Computed values

Cs2KCo3Se6 (cesium potassium cobalt selenide) [C2/m]
functional: MACE-MPA-0 (machine-learned potential)
cell volume per atom: 23 Å^3/atom

MgZn2F6 [P-31m], at 16 GPa
functional: PBEsol
cell volume per atom: 10 Å^3/atom

NaRa2O6Br [Fm-3m], -1% biaxial strain in the (001) plane
functional: PET-MAD-S 1.6+D3(BJ) (machine-learned potential)
cell volume per atom: 14 Å^3/atom

BaVNiP2 (barium vanadium nickel phosphide) [I-4m2], +0.8% biaxial strain in the (110) plane
functional: PBEsol
cell volume per atom: 19 Å^3/atom

dimolybdenum trioxide (Mo2O3) [R-3c]
functional: r2SCAN
cell volume per atom: 10 Å^3/atom

RbKBi2F8 (rubidium potassium bismuth fluoride) [C2/m]
functional: PET-MAD-S 1.6 (machine-learned potential)
cell volume per atom: 18 Å^3/atom

LaRhAs (lanthanum rhodium arsenide) [I41md]
functional: rVV10
cell volume per atom: 23 Å^3/atom
lab value: volume = 21.84 Å³/atom (diffraction)

In2Al3As3P2 [Imm2], at 2 GPa
functional: PBEsol
cell volume per atom: 23 Å^3/atom

KRbTeSe [P3m1]
functional: HSE06
cell volume per atom: 41 Å^3/atom

KLaCs2I6 (potassium lanthanum cesium iodide) [R3]
functional: PBEsol
cell volume per atom: 51 Å^3/atom

BiSbO3 [Pna21], -1.5% uniaxial strain along [100]
functional: PBEsol
cell volume per atom: 17 Å^3/atom

CuPt-ordered Ga2AsSb, -1.5% biaxial strain in the (0001) plane
functional: r2SCAN
cell volume per atom: 25 Å^3/atom